DFT results

Within DFT (PBE), Sc$_4$YN$_5$ (R$\bar{3}$m) (remark: doubtful: it includes the strain energy of another functional's geometry) is found to have a ΔE$_f$ of -1.84 eV per atom.
KEuFe$_4$As$_4$ (P4/mmm) was studied in PBE+U, where its ΔE$_f$ equals -0.42 eV per atom.
Hf$_3$Ge$_3$N$_8$ (Imm2) was studied in DFT (PBEsol) (remark: doubtful), where its ΔE$_f$ equals -0.75 eV per atom.
Ga$_7$P$_4$Sb$_3$ (Cm) (Cm configuration, 48% heteroatomic pairs) was studied in PET-OMAD-S+D3(BJ) (machine-learned potential), where its ΔE$_f$ equals -0.21 eV per atom.
Within PET-OMAD-S (machine-learned potential), HfNb$_3$Si$_4$ (Pm) is found to have a ΔE$_f$ of -0.74 eV per atom.
Within revPBE+D3(BJ), wurtzite ZnSe (P6$_3$mc) is found to have a ΔE$_f$ of -0.61 eV per atom. When ZnSe (F-43m) is measured, the formation enthalpy is -163 kJ/mol.
Within WC, Mg$_2$Zn$_2$STe$_3$ (Pmm2) (remark: doubtful: it includes the strain energy of another functional's geometry) is found to have a ΔE$_f$ of -0.64 eV per atom.
Ni$_3$ZnMn$_4$O$_{12}$ (R$\bar{3}$) was studied in PBE+U, where its ΔE$_f$ equals -1.50 eV per atom.
Sc$_2$GaAlO$_6$ (P$\bar{6}$m2) was studied in DFT (PBE) (remark: doubtful: it includes the strain energy of another functional's geometry), where its ΔE$_f$ equals -2.93 eV per atom.
Within r2SCAN meta-GGA, Ca$_2$SnTiO$_6$ (Pmm2) is found to have a ΔE$_f$ of -2.86 eV per atom.
ordered WS$_{1.25}$Se$_{0.75}$ (Pm) (Pm configuration, 45% heteroatomic pairs) was studied in DFT-LDA (remark: doubtful: it includes the strain energy of another functional's geometry), where its ΔE$_f$ equals -0.87 eV per atom.
Within r2SCAN meta-GGA, MgTiO3 (P4mm) is found to have a ΔE$_f$ of -2.99 eV per atom. When MgTiO3 (geikielite, rhombohedral, R-3) is measured, the formation enthalpy is -1573 kJ/mol (298 K).
HfZrTiN$_3$ (P3m1) was studied in vdW-DF2 (remark: doubtful: it includes the strain energy of another functional's geometry), where its ΔE$_f$ equals -1.80 eV per atom.
Co3In2 (R-3m) was studied in DFT (PBEsol) (remark: doubtful: it includes the strain energy of another functional's geometry), where its ΔE$_f$ equals 0.08 eV per atom.
Within r2SCAN meta-GGA, CuCo2AlO4 (C2/m) (remark: doubtful: it includes the strain energy of another functional's geometry) is found to have a ΔE$_f$ of -1.25 eV per atom.
Within r2SCAN meta-GGA, CoPt2NiSi4 (Pm) is found to have a ΔE$_f$ of -0.60 eV per atom.
Within PET-OMat-S (machine-learned potential), W$_{15}$Co (Pm$\bar{3}$m) is found to have a ΔE$_f$ of 0.07 eV per atom.
KCaCl3 (Pm-3m) was studied in optB88-vdW, where its ΔE$_f$ equals -2.58 eV per atom. In experiments on KCaCl3 (orthorhombic, Pnma), the formation enthalpy is -1244.3 kJ/mol (298 K).
Within SevenNet-0 (machine-learned potential), B2 HfRu (Pm-3m) is found to have a ΔE$_f$ of -0.79 eV per atom. As measured, HfRu (Pm-3m) has a formation enthalpy of -183.6 kJ/mol, or -0.9514 eV/atom (calorimetry).
Tl$_4$TiSnF$_{12}$ (P$\bar{3}$m1) was studied in DFT-LDA, where its ΔE$_f$ equals -2.64 eV per atom.
Sc2YN3 (I4/mmm) was studied in PET-OMat-S (machine-learned potential), where its ΔE$_f$ equals -1.85 eV per atom.
Within PBE+U, LiMnGeO$_4$ (P2$_1$/m) is found to have a ΔE$_f$ of -2.14 eV per atom.
ordered SnSe$_{1.25}$S$_{0.75}$ (Cm) (Cm configuration, 58% heteroatomic pairs) was studied in r2SCAN+D3(BJ) (remark: doubtful: it includes the strain energy of another functional's geometry), where its ΔE$_f$ equals -0.50 eV per atom.
Within PBEsol+D3, Lu2GaAlO6 (Cm) (remark: doubtful: it includes the strain energy of another functional's geometry) is found to have a ΔE$_f$ of -2.94 eV per atom.
Within PET-OMat-S (machine-learned potential), Zr$_2$NbCN$_2$ (P$\bar{3}$m1) is found to have a ΔE$_f$ of -1.25 eV per atom.
Within r2SCAN meta-GGA, NiAg$_3$ (Cmmm) (remark: doubtful: it includes the strain energy of another functional's geometry) is found to have a ΔE$_f$ of 0.22 eV per atom.
ordered Ge$_{0.75}$Sn$_{0.25}$ (P$\bar{3}$m1) was studied in DFT (PBEsol) (remark: doubtful: it includes the strain energy of another functional's geometry), where its ΔE$_f$ equals 0.06 eV per atom.
Within MACE-MPA-0 (machine-learned potential), PbZn$_5$S$_2$Se$_4$ (Cm) is found to have a ΔE$_f$ of -0.64 eV per atom.
Within DFT (PBE), Sn$_2$Mo$_3$Ge$_5$ (I$\bar{4}$m2) (remark: doubtful: it includes the strain energy of another functional's geometry) is found to have a ΔE$_f$ of 0.55 eV per atom.
CuZn$_5$O$_6$ (P3m1) was studied in DFT (PBE), where its ΔE$_f$ equals -1.25 eV per atom.
Within DFT (PBEsol), AuIn4 (C2/m) is found to have a ΔE$_f$ of -0.06 eV per atom.
HfZrMoN$_3$ (P$\bar{3}$m1) was studied in DFT (PBE) (remark: doubtful: it includes the strain energy of another functional's geometry), where its ΔE$_f$ equals -1.27 eV per atom.